Calculations on Nb₂WCo₄Ag (space group Pmmm) with rev-vdW-DF2 yield a calculated band gap of 0.00 eV.
With LDA, we obtain for MgZnO₂ (space group R3̄m) an energy relative to the Pna21 structure of -5.47 meV/atom.
Calculations on Co₂Pt₂Ni₃ (space group C2/m) (uniaxially strained by +2.4% along [010]) with PBEsol+DMFT yield a calculated band gap of 0.00 eV.
With r2SCAN, we obtain for ScInPbCl6 (space group P312) a volume of 31.7 Å³/atom.
With r2SCAN, we obtain for Mg6SnO8 (space group Fm-3m) (-0.75% biaxial strain in the (001) plane) a mean electron mass of 0.36 m_e.
With vdW-DF3-opt2, we obtain for NbIr (space group P4/mmm) a density of states within about 0.2 eV of the Fermi level of 0.812 states/eV per atom and a mean Fermi velocity of 6.256 10⁵ m/s.
Calculations on Sr₆Pt₂Au (space group P3̄1m) ((0001) biaxial strain, ε = +2.4%) with HSE06 yield a calculated band gap of 0.00 eV.
As measured, SiO2 (P41212) has a volume of 14.35 Å³/atom (diffraction). With PBEsol, we obtain for α-cristobalite SiO2 (space group P41212) a volume of 14.9 Å³/atom.
Calculations on UWN₄ (space group P4/mmm) ((001) biaxial strain, ε = +0.5%) with SevenNet-l3i5 (machine-learned potential) yield an energy relative to the unstrained cell of 0.872 meV/atom and a mean in-plane stress, positive in tension of 2.560 GPa.
Calculations on Zn₂CuGaSe₄ (space group Amm2) with vdW-DF-C09 yield an energy of formation of -0.45 eV/atom.
In experiments on V2O3 (R-3c), the ordered moment is 1.2 μB (for V). Calculations on rhombohedral vanadium trioxide with r2SCAN yield a density of states within about 0.2 eV of the Fermi level of 0.511 states/eV per atom, a spin polarisation near the Fermi level of 100 % and a largest spin moment on one atom of 1.903 μB.
With PET-OMat-S (machine-learned potential), we obtain for V₂RhPt (space group P4/mmm) an energy of formation of -0.47 eV/atom.
With PBEsol, we obtain for Ba₃Mn₂FeO₉ (space group P3m1) (+1.5% biaxial (0001) strain at constant perpendicular cell length) a density of states within about 0.4 eV of the Fermi level of 0.423 states/eV per atom, a spin polarisation near the Fermi level of 31.83 %, a largest spin moment on one atom of 3.159 μB, an energy relative to the unstrained cell of 5.005 meV/atom and a mean in-plane stress, positive in tension of 4.620 GPa.
With TM, we obtain for La₂Ir₄GePb₃ (space group P4̄m2) (remark: doubtful: it includes the strain energy of another functional's geometry) an energy of formation of -0.22 eV/atom.
With N12-SX, we obtain for CsOsBr₆ (space group R3̄m) (under 1 GPa) a largest spin moment on one atom of 2.185 μB.
With LAK, we obtain for Mg₂SnSe₄ (space group Fd3̄m) a mean electron mass of 0.07 m_e.
Calculations on Lu₃IrO (space group R3̄c) with MS1 yield a density of states within about 0.2 eV of the Fermi level of 0.842 states/eV per atom.
Calculations on La₂TiGeO₇ (space group Cmc2₁) ([001]–[100] shear strain: +4.5%) with MACE-MPA-0 (machine-learned potential) yield an energy relative to the unstrained cell of 7.787 meV/atom and a shear stress of 4.241 GPa.
With HSE06, we obtain for Cu2MoSe4 (space group I-42m) (+2.4% shear strain between [100] and [001]) a calculated band gap of 1.55 eV.
Calculations on Cu4P3Se4 (space group P-1) with HSE06 yield a calculated smallest direct gap of 1.937 eV.
With MACE-MPA-0 (machine-learned potential), we obtain for Ag₄Ru₅ (space group I4/mmm) an energy of formation of 0.19 eV/atom.
In the lab, TiO2 (anatase, I41/amd) shows a hole mass of 0.8 m_e (298 K). With r2SCAN, we obtain for brookite titania (space group Pbca) a hole mass (harmonic mean over directions) of 1.506 m_e.
With r2SCAN, we obtain for Y₂WMoSi₂C (space group Cm) (uniaxially strained by +2% along [001]) a longest distance from C to its first shell of neighbours of 2.016 Å and a mean transverse strain of -0.577 %.
Calculations on Ba₂RuCdN (space group P4/mmm) with HSE06 yield a calculated band gap of 0.00 eV.
Calculations on HfMo₃V₂N₆ (space group P3m1) with r2SCAN yield a lattice constant a of 2.857 Å, a lattice constant c of 16.70 Å, a density of 9.177 g/cm³ and a mean distance to the nearest neighbour of 2.128 Å.
Experimentally, NiC2O4 (P21/c) has b = 5.168 Å (X-ray powder diffraction refinement, on the paper's own axes). With PBEsol, we obtain for beta-nickel(II) oxalate a lattice constant a of 5.268 Å, a lattice constant b of 4.956 Å, a lattice constant c of 5.944 Å, a density of 3.634 g/cm³, a mean distance to the nearest neighbour of 1.364 Å and a β of the conventional cell of 120.2 °.
Calculations on ScNbZr₂Ti₄As₄ (space group Amm2) with PBEsol yield a density of states within about 0.4 eV of the Fermi level of 0.636 states/eV per atom.
Calculations on potassium uranate (space group I4/mmm) ((100) biaxial strain, ε = +1%) with optB86b-vdW yield a calculated band gap of 2.01 eV.
Calculations on AuAsSe₄ (space group C2/c) with SevenNet-l3i5 (machine-learned potential) (remark: doubtful: it relaxed to a cell whose proportions differ from the given one's by over 8%) yield an energy of formation of -0.01 eV/atom.
Calculations on Mg2GeO4 (space group Cmc21) with r2SCAN yield a hole mass (harmonic mean over directions) of 1.748 m_e.
With r2SCAN, we obtain for NbW₂Mo₄ (space group C2/m) (uniaxially strained by -0.8% along [001]) a volume of 16.0 Å³/atom.
With vdW-DF2, we obtain for PbMgF₄ (space group Cmcm) a volume of 14.7 Å³/atom.